Calculated properties

Crystal, Space group, System, Method, Remark, Result, experiment
CoNi2Si6, Immm, +1% uniaxial strain along [010], GGA-PBEsol, -, volume per atom 12.7 Å3/atom, -
ScB3N4, C2/m, -, vdW-DF2, -, volume per atom 9.5 Å3/atom, -
hexagonal YNbN2S, No. 187, uniaxial [0001] strain of +0.5%, GGA-PBEsol, doubtful: the gap is so narrow that the bands may be crossed or inverted, theoretical electronic band gap 0.12 eV, -
hexagonal gallium(III) nitride, No. 194, -, GW (G₀W₀@PBE), -, theoretical electronic band gap 2.41 eV, "GaN (hexagonal): band gap = 3.4 eV (298 K, direct, approximate)"
hexagonal W2Mo5N7, No. 187, +3% (0001) biaxial strain, LAK, -, density of states within about 0.4 eV of the Fermi energy 0.609 states/eV per atom, -
SnO2, P3121, -, MACE-MPA-0 (machine-learned potential), -, volume per atom 19.4 Å3/atom, SnO2 (P42/mnm): volume = 11.97 Å³/atom (diffraction)
monoclinic Cd3S2Se, No. 10, -0.8% (001) biaxial strain, PBE+SOC, -, density of states within about 0.4 eV of the Fermi energy 0.084 states/eV per atom, -
bismuth sulfide bromide, -, 2D form, PW91, -, E_vac − E_CBM 5.12 eV, -